crystal & space group & case & theory & remark & result & measured \\
\hline
Sn$_{2}$In$_{2}$Au & Aea2 & under biaxial strain of +3% in the (001) plane & RPBE & doubtful & average DOS within approximately ±0.2 eV of the Fermi level 0.482 states/eV per atom & - \\
WC-type niobium nitride & P-6m2 & - & revTPSS & - & volume 11.0 Å^3/atom & volume = 10.44 Å³/atom (diffraction) \\
dicalcium ruthenate & Cmce & under biaxial strain of -2% in the (001) plane & DFT (r2SCAN) & - & net magnetization 0.29 μ_B/atom & - \\
Ru$_{4}$Ge$_{3}$Si & R3 & under biaxial strain of -1% in the (11-20) plane & hybrid DFT (HSE06) & doubtful: the step to a band edge, which was taken from another method's bands, may not hold here & calculated E$_{gap}$ 0.55 eV & - \\
TiZrH$_{4}$ & C2/m & under biaxial strain of -3% in the (001) plane & DFT (PBEsol) & - & DOS at the Fermi level 0.282 states/eV per atom; energy difference ΔE with respect to the unstrained lattice 6.769 meV atom⁻¹; average in-plane stress (σ$_{xx}$ + σ$_{yy}$)/2 (tensile > 0) -4.445 GPa & - \\
Zn$_{4}$MgO$_{5}$ & R-3m & - & SevenNet-l3i5 (machine-learned potential) & - & bulk elastic modulus 168 GPa & - \\
ZnCdSSe & R3m & - & DFT (PBEsol) & - & unit cell dimension a 4.016 angstrom; c-axis lattice parameter 20.13 angstrom; density ρ 5.119 g/cm^3; average nearest-neighbor distance 2.438 angstrom; smallest first-neighbour distance of zinc 2.409 angstrom; longest Zn–X distance (X = first-shell neighbor) 2.430 angstrom & - \\
manganese phosphorus trisulfide & - & isolated sheet, in the MnPSe$_{3}$ lattice & DFT (PBE) & - & net magnetization 1.00 μ_B/atom & - \\